First-principles data

With HSEsol, we obtain for an orthorhombic BaScO₂I(100) slab (Cmcm) (6.0 Å film) a calculated energy gap of 3.36 eV.

As measured, SiC (trigonal) has a density of 3217 kg/m³ (293 K). With DFT (PBEsol), we obtain for SiC (P63/mmc) a lattice parameter a of 2.852 Å, a c-axis lattice parameter of 4.735 Å, a crystal density of 3.992 g/cm³, an avg. NN distance r_NN of 2.028 Å and a minimum interatomic distance of 2.028 Å.

Calculations on a tetragonal Hf₄NbC₅(110) slab (I4/mmm) (9.1 Å film) with r2SCAN meta-GGA yield a near-Fermi-level density of states (DOS, window half-width ≈ 0.2 eV) of 0.186 states/eV per atom.

Calculations on orthorhombic Cd₃ZnHgSeTe₄ (C222) with r2SCAN meta-GGA yield a cell volume per atom of 32.6 Å³ per atom.

With DFT (PBE), we obtain for monoclinic ScYAlN₃ (Cc) an average distance from Y to its 4 nearest neighbors of 2.308 Å.

Calculations on W_Sb in tetragonal Cu₃SbSe₄ (I4̄2m) (1 in 4) with r2SCAN meta-GGA yield a lattice parameter a of 5.653 Å, a c-axis lattice parameter of 11.20 Å, an average bond length at the dopant site (4 nearest neighbors) of 2.375 Å and a ΔV/V (per-atom volumes) of -1.171 %.

Calculations on a hexagonal NbVN₂(112̄0) slab (P6̄m2) (8.6 Å film) with DFT (PBE) yield a near-Fermi-level density of states (DOS, window half-width ≈ 0.2 eV) of 0.657 states/eV per atom.

Calculations on an orthorhombic barium iodide(001) slab (21.7 Å film) with DFT (PBE) yield a VBM depth below vacuum of 5.81 eV.

Calculations on Ga_Sn (next to 1 Ge and 3 Sn) in monoclinic GeSn₃ (P2/m) (4.17% Ga) with DFT-LDA yield a near-Fermi-level density of states (DOS, window half-width ≈ 0.4 eV) of 0.156 states/eV per atom.

Calculations on orthorhombic Al₂In₂PAs₂Sb (Pmm2) with DFT (PBE) yield a lattice parameter a of 4.250 Å, a b-axis length of 8.503 Å and a c-axis lattice parameter of 6.000 Å.

With DFT (PBEsol), we obtain for a hexagonal NiMoP₂(112̄0) slab (P6₃/mmc) (8.3 Å film) a near-Fermi-level density of states (DOS, window half-width ≈ 0.2 eV) of 0.566 states/eV per atom.

With DFT (PBE), we obtain for the (100) surface of WGeSi (I4mm) (6.6 Å film) a workfunction of 4.82 eV.

With DFT (PBEsol), we obtain for the (11-20) surface of InGa2Sb2As (P3m1) (4.3 Å film) an avg. NN distance r_NN of 2.549 Å, a film thickness measured between the outermost atomic centers of 3.189 Å and a minimum interatomic distance of 2.405 Å.

With PBE+D3, we obtain for tetragonal InAl₂P₃ (I4̄m2) a calculated energy gap of 1.63 eV.

Calculations on a (11-20) film of Ta₂CS (about 8 Å thick (on the ordered crystal's own axes), with Si for the outermost C) with DFT (PBE) yield a near-Fermi-level density of states (DOS, window half-width ≈ 0.2 eV) of 0.522 states/eV per atom.

With DFT (PBE), we obtain for a tetragonal FeNi₂(100) slab (I4/mmm) (6.3 Å film) an avg. NN distance r_NN of 2.422 Å, a film thickness measured between the outermost atomic centers of 4.841 Å and a minimum interatomic distance of 2.414 Å.

With CHGNet 0.3.0 (machine-learned potential), we obtain for the (10-10) surface of BaMoS3 (P63/mmc) (5.8 Å film) a γ_surf of 0.13 J m-2.

With rev-vdW-DF2, we obtain for a neutral Pt-on-S antisite (next to 3 Sn) in SnPtS2Se2 (P3m1) (24-atom cell) a mean outward displacement of first-shell atoms from the defect site of -0.148 Å and a largest displacement magnitude among host-lattice atoms of 0.241 Å.

Calculations on Heusler MnNi₂Sb (Fm3̄m) with DFT-LDA yield a near-Fermi-level density of states (DOS, window half-width ≈ 0.4 eV) of 0.594 states/eV per atom, a spin polarization around the Fermi energy of -12.99 % and a maximum local spin moment of 3.377 μ_B.

With r2SCAN meta-GGA, we obtain for monoclinic Pt₂SSe₂Te (Pm) (remark: doubtful: it includes the strain energy of another functional's geometry) a formation enthalpy of -0.40 eV per atom.

With DFT (PBE), we obtain for a tetragonal SnBi(100) slab (I4̄m2) (18.6 Å film) a near-Fermi-level density of states (DOS, window half-width ≈ 0.2 eV) of 0.506 states/eV per atom.

As measured, V4GaS8 (F-43m) has a = 9.661 Å (300 K, X-ray powder diffraction). With DFT (PBE), we obtain for cubic V₄GaS₈ (F4̄3m) a lattice parameter a of 9.752 Å, a crystal density of 3.796 g/cm³, an avg. NN distance r_NN of 2.313 Å and a minimum interatomic distance of 2.311 Å.

Calculations on Hf_Zr⁰ in a sheet of HfZrSe₄ (24-atom cell) with r2SCAN meta-GGA yield a VBM depth below vacuum of 5.98 eV.

With DFT (PBEsol), we obtain for a trigonal GaAlNAs(112̄0) slab (P3m1) (5.3 Å film) an E_vac − E_CBM of 4.62 eV.

With PW91, we obtain for TiN (titanium mononitride) a near-Fermi-level density of states (DOS, window half-width ≈ 0.2 eV) of 0.404 states/eV per atom and an average Fermi velocity of 7.289 10⁵ m/s.

Calculations on a tetragonal Co₂NiSi₆(100) slab (I4/mmm) (3.8 Å film) with r2SCAN meta-GGA yield a near-Fermi-level density of states (DOS, window half-width ≈ 0.2 eV) of 0.429 states/eV per atom.

Calculations on V_Mg⁰ in trigonal MgCdTe₂ (P3m1) (36-atom cell, from the pure elements) with PET-OMat-S (machine-learned potential) yield an energy of formation of 3.13 eV.

As measured, SnS2 (P-3m1) has an ionisation energy of 6.44 eV (single crystal, 300 K, slight surface contamination, possible band bending, XPS). Calculations on a sheet of 2H-tin(IV) sulfide (1 layer) with LAK yield a VBM depth below vacuum of 7.24 eV.

With DFT (PBE), we obtain for orthorhombic Ba₅SrGaBiO₂ (Pmm2) (remark: doubtful: the cell and its end members may not have kept one structure) a mixing energy relative to Ba₆GaBiO₂ and Sr₆GaBiO₂ in the P4/mmm structure of 7.643 meV atom⁻¹.

Calculations on tetragonal NbAsO₅ (niobium oxide arsenate) (P4/nmm) with DFT-LDA yield a calculated energy gap of 2.88 eV.

With PW91, we obtain for a tetragonal Mg₂SnSiN₄(100) slab (I4̄) (7.1 Å film) (remark: doubtful: it includes the strain energy of another functional's geometry) a γ_surf of 2.81 J m-2.

With DFT (PBE), we obtain for the (010) surface of TaNbC2 (C2/m) (7.9 Å film) (remark: doubtful: it includes the strain energy of another functional's geometry) a γ_surf of 3.26 J m-2.